First-principles data

CdZn3O4 (Pm), +3% biaxial strain in the (001) plane, other dimensions held; r²SCAN; calculated lowest direct band-gap energy E$_{dir}$ 0.646 eV; vs experimental value: CdZn3O4 (alloy, P63mc): band gap = 2.46 eV (film, near-band-edge luminescence)